Computed values

Formula & Symmetry & Theory & Remark & Result & experiment \\
\hline
orthorhombic silicon disulfide & Ibam & vdW-DF2 & - & unit-cell edge length a 5.612 Å; cell length b 9.927 Å; lattice parameter c 5.702 Å & a = 5.564 Å (structure determination, on the paper's own axes) \\
hexagonal Mn$_3$Ge & P6$_3$/mmc & r²SCAN+D4 & - & unit-cell edge length a 5.322 Å; lattice parameter c 4.387 Å & a = 5.36, c = 4.32 Å (hexagonal DO19) \\
B11 TiAu & - & r²SCAN+rVV10 & - & unit-cell edge length a 3.313 Å; lattice parameter c 6.060 Å & a = 3.335, c = 6.028 Å \\
nickel sulfate (NiSO$_4$) & Cmcm & PBE+U & - & unit-cell edge length a 5.223 Å; cell length b 8.014 Å; lattice parameter c 6.511 Å & a = 5.155, b = 7.842, c = 6.338 Å (diffraction, on the paper's own axes) \\
cadmium telluromolybdate (CdMoTeO$_6$) & P$\bar{4}$2$_1$m & optB86b-vdW & - & unit-cell edge length a 5.293 Å; lattice parameter c 9.041 Å & a = 5.286, c = 9.066 Å (293 K, diffraction) \\
bismuth orthosilicate (Bi$_4$Si$_3$O$_{12}$) & I$\bar{4}$3d & BEEF-vdW & - & unit-cell edge length a 10.491 Å & a = 10.294 Å (eulytite) \\
barium pentatitanate (BaTi$_5$O$_{11}$) & P2$_1$/c & RPBE & - & unit-cell edge length a 7.707 Å; cell length b 14.394 Å; lattice parameter c 10.139 Å; unit-cell angle β 130.27 degrees & - \\
brown phase BaNd$_2$CuO$_5$ & - & PBE+D3 & - & unit-cell edge length a 6.710 Å; lattice parameter c 5.832 Å & a = 6.703, c = 5.819 Å (diffraction) \\
beta-NaFeO2-type lithium gallium selenide & - & r²SCANh & - & unit-cell edge length a 6.865 Å; cell length b 8.268 Å; lattice parameter c 6.581 Å & a = 6.832, b = 8.237, c = 6.535 Å (diffraction, on the paper's own axes) \\
YCl3 & C2/m & rev-vdW-DF2 & - & unit-cell edge length a 6.876 Å; cell length b 11.793 Å; lattice parameter c 6.367 Å; unit-cell angle β 111.03 degrees & a = 6.92, b = 11.94, c = 6.44 Å (diffraction, on the paper's own axes) \\
SrHI3O9 & P21/c & rev-vdW-DF2 & - & unit-cell edge length a 7.050 Å; cell length b 15.953 Å; lattice parameter c 7.329 Å; unit-cell angle β 93.35 degrees & - \\
YAu$_2$ & I4/mmm & vdW-DF2 & - & unit-cell edge length a 3.885 Å; lattice parameter c 9.332 Å & a = 3.691, c = 8.959 Å (MoSi2 type) \\
CsCuS6 & P-1 & B3LYP & it relaxed far from the starting structure & unit-cell edge length a 7.927 Å; cell length b 16.490 Å; lattice parameter c 11.528 Å; interaxial angle alpha 76.27 degrees; unit-cell angle β 83.10 degrees; γ 82.19 degrees & - \\
tetragonal silver indium sulfide & - & PBE0 & - & unit-cell edge length a 5.911 Å; lattice parameter c 11.340 Å & a = 5.828, c = 11.19 Å (chalcopyrite, L.T., 298 K) \\
skutterudite cobalt triphosphide & - & DFT (r2SCAN) & - & unit-cell edge length a 7.687 Å & a = 7.707 Å \\
trigonal lithium hexafluorozirconate & - & DFT (r2SCAN) & - & unit-cell edge length a 4.951 Å; lattice parameter c 4.642 Å & a = 4.973, c = 4.658 Å (hexagonal) \\
Sn2P2Se6 & P21/c & PBE+D3 & - & unit-cell edge length a 6.816 Å; cell length b 7.588 Å; lattice parameter c 11.555 Å; unit-cell angle β 124.62 degrees & a = 6.81, b = 7.679, c = 11.706 Å (diffraction structure determination, on the paper's own axes) \\
triclinic zinc molybdate & - & RPBE & it relaxed far from the starting structure & unit-cell edge length a 7.159 Å; cell length b 8.644 Å; lattice parameter c 10.208 Å; interaxial angle alpha 99.92 degrees; unit-cell angle β 105.58 degrees; γ 102.48 degrees & - \\
Ta$_5$Ge$_3$ & I4/mcm & RPBE & - & unit-cell edge length a 6.700 Å; lattice parameter c 12.174 Å & a = 6.6, c = 12.01 Å (α, tetragonal) \\
C15 LuRh$_2$ & - & DFT-LDA & - & unit-cell edge length a 7.304 Å & a = 7.412 Å (C15 Cu2Mg type) \\
YAu$_3$ & Pmmn & revPBE+D3 & - & unit-cell edge length a 4.952 Å; cell length b 6.035 Å; lattice parameter c 5.097 Å & - \\
cubic Laves phase cerium dialuminide & - & PBE0 & - & unit-cell edge length a 8.070 Å & a = 8.064 Å (C15 Cu2Mg type) \\
LiBaB9O15 & R-3c & r²SCAN+D3 & - & unit-cell edge length a 10.973 Å; lattice parameter c 17.022 Å & a = 10.964, c = 17.033 Å (293 K, diffraction) \\
P-phase NaNbO3 & Pbcm & hybrid DFT (HSE06) & - & unit-cell edge length a 5.504 Å; cell length b 5.578 Å; lattice parameter c 15.446 Å & a = 3.915 Å (perovskite, on the paper's own axes) \\
ThOSe & P4/nmm & vdW-DF-cx & - & unit-cell edge length a 4.011 Å; lattice parameter c 7.011 Å & a = 4.038, c = 7.03 Å (PbFCl type) \\
AlVTe2O8 & P21/c & r²SCANh & - & unit-cell edge length a 8.008 Å; cell length b 4.813 Å; lattice parameter c 17.627 Å; unit-cell angle β 112.78 degrees & a = 7.935 Å (298 K, X-ray diffraction, on the paper's own axes) \\
Ti4O7 & P-1 & SCAN & - & unit-cell edge length a 5.607 Å; cell length b 6.875 Å; lattice parameter c 7.147 Å; interaxial angle alpha 63.61 degrees; unit-cell angle β 70.74 degrees; γ 75.09 degrees & a = 5.593 Å (X-ray diffraction, on the paper's own axes) \\
ZrGeO4 & I41/a & revPBE & - & unit-cell edge length a 4.933 Å; lattice parameter c 10.791 Å & a = 4.87, c = 10.57 Å (scheelite type) \\
TlHgCl$_3$ & Pnma & revTPSS & - & unit-cell edge length a 9.336 Å; cell length b 4.451 Å; lattice parameter c 14.185 Å & a = 9.16, b = 4.355, c = 14.04 Å (powder X-ray diffraction, on the paper's own axes) \\
K3B6O10Cl & R3m & hybrid DFT (HSE06) & - & unit-cell edge length a 10.069 Å; lattice parameter c 8.970 Å & a = 10.062, c = 8.836 Å (X-ray diffraction) \\
Cr$_5$B$_3$ & I4/mcm & rVV10 & - & unit-cell edge length a 5.450 Å; lattice parameter c 9.983 Å & a = 5.478, c = 10.092 Å (powder, X-ray diffraction) \\
CdSb-type zinc monoarsenide & - & DFT (PBEsol) & - & unit-cell edge length a 5.626 Å; cell length b 7.204 Å; lattice parameter c 7.503 Å & a = 5.673, b = 7.275, c = 7.557 Å (300 K, diffraction, on the paper's own axes) \\